Computed values

| crystal | symmetry | measured | functional | remark | result |
|---|---|---|---|---|---|
| InGaAl2P4 | Pm | - | DFT-PBE | - | D_calc 3.395 g/cc; mean nearest-neighbour distance 2.403 Å; unit-cell edge length a 6.880 Å; cell length b 3.969 Å; c lattice constant 6.890 Å; β angle of the conventional unit cell 109.6 deg |
| TiSn2O6 | C222 | - | DFT-PBE | - | D_calc 3.142 g/cc; mean nearest-neighbour distance 1.876 Å; unit-cell edge length a 6.007 Å; cell length b 10.28 Å; c lattice constant 6.528 Å; average nearest-neighbor distance around Ti (CN = 4) 1.813 Å |
| Ti2Co3Ga | P63/mmc | - | DFT-PBE | - | D_calc 7.373 g/cc; mean nearest-neighbour distance 2.458 Å; unit-cell edge length a 4.874 Å; c lattice constant 7.493 Å; average nearest-neighbor distance around Co (CN = 12) 2.597 Å |
| ScInAl2O6 | R3 | - | DFT-PBEsol | - | D_calc 5.148 g/cc; mean nearest-neighbour distance 1.925 Å; unit-cell edge length a 5.110 Å; c lattice constant 13.25 Å; average nearest-neighbor distance around Sc (CN = 6) 2.129 Å; average nearest-neighbor distance around In (CN = 6) 2.193 Å |
| Zn4SeS3 | P-43m | - | DFT-PBE | - | D_calc 4.317 g/cc; mean nearest-neighbour distance 2.380 Å; unit-cell edge length a 5.518 Å; average nearest-neighbor distance around S (CN = 4) 2.370 Å; average nearest-neighbor distance around Se (CN = 4) 2.450 Å |
| TaNbMoWAs8 | Cm | - | DFT-r2SCAN | - | D_calc 9.079 g/cc; mean nearest-neighbour distance 2.579 Å; unit-cell edge length a 13.61 Å; cell length b 3.381 Å; c lattice constant 9.224 Å; β angle of the conventional unit cell 96.67 deg |
| Tl2TiF6 | P-3m1 | a = 5.961, c = 4.856 Å (powder X-ray diffraction) | DFT-PBE | - | D_calc 6.066 g/cc; mean nearest-neighbour distance 2.152 Å; unit-cell edge length a 6.032 Å; c lattice constant 4.957 Å; average nearest-neighbor distance around Tl (CN = 12) 3.094 Å |
| ZnCdS2 | Cm | - | DFT-r2SCAN | - | D_calc 4.501 g/cc; mean nearest-neighbour distance 2.385 Å; unit-cell edge length a 6.898 Å; cell length b 11.95 Å; c lattice constant 6.496 Å; β angle of the conventional unit cell 90.03 deg |
| MgCd4ZnO6 | Cm | - | DFT-PBE | - | D_calc 7.135 g/cc; mean nearest-neighbour distance 2.232 Å; unit-cell edge length a 14.24 Å; cell length b 3.254 Å; c lattice constant 6.567 Å; β angle of the conventional unit cell 103.7 deg |
| Hf5ZrN8 | R-3m | - | DFT-PBEsol | - | D_calc 9.977 g/cc; mean nearest-neighbour distance 2.101 Å; unit-cell edge length a 6.358 Å; c lattice constant 15.63 Å; average nearest-neighbor distance around Hf (CN = 4) 2.134 Å; average nearest-neighbor distance around Zr (CN = 4) 2.196 Å |
| SnSi3 | P-4m2 | - | DFT-PBE | - | D_calc 3.530 g/cc; mean nearest-neighbour distance 2.454 Å; average nearest-neighbor distance around Si (CN = 4) 2.468 Å; average nearest-neighbor distance around Sn (CN = 4) 2.582 Å |
| Na4CrSO8 | Amm2 | - | DFT-PBEsol | - | D_calc 2.755 g/cc; mean nearest-neighbour distance 1.780 Å; unit-cell edge length a 7.029 Å; cell length b 5.744 Å; c lattice constant 9.076 Å; average nearest-neighbor distance around Cr (CN = 4) 1.645 Å |
| K5BaSrSb3 | I-4m2 | - | DFT-PBEsol | - | D_calc 3.119 g/cc; mean nearest-neighbour distance 3.544 Å; unit-cell edge length a 5.740 Å; c lattice constant 25.39 Å; average nearest-neighbor distance around Sr (CN = 4) 3.401 Å; average nearest-neighbor distance around Ba (CN = 4) 3.401 Å |
| TaNbO3Se | P31m | - | PBE+D3(BJ) | - | D_calc 7.797 g/cc; mean nearest-neighbour distance 2.151 Å; unit-cell edge length a 5.302 Å; c lattice constant 10.52 Å; average nearest-neighbor distance around Ta (CN = 3) 2.047 Å; average nearest-neighbor distance around Nb (CN = 3) 2.134 Å |
| Mn3Co | Pm-3m | - | DFT-PBEsol | doubtful | D_calc 9.126 g/cc; mean nearest-neighbour distance 2.433 Å; unit-cell edge length a 3.440 Å; average nearest-neighbor distance around Mn (CN = 12) 2.433 Å; average nearest-neighbor distance around Co (CN = 12) 2.433 Å |
| Pt2SiGe | Pmc21 | - | DFT-PBEsol | - | D_calc 13.10 g/cc; mean nearest-neighbour distance 2.437 Å; unit-cell edge length a 3.658 Å; cell length b 6.010 Å; c lattice constant 5.658 Å; average nearest-neighbor distance around Si (CN = 8) 2.648 Å |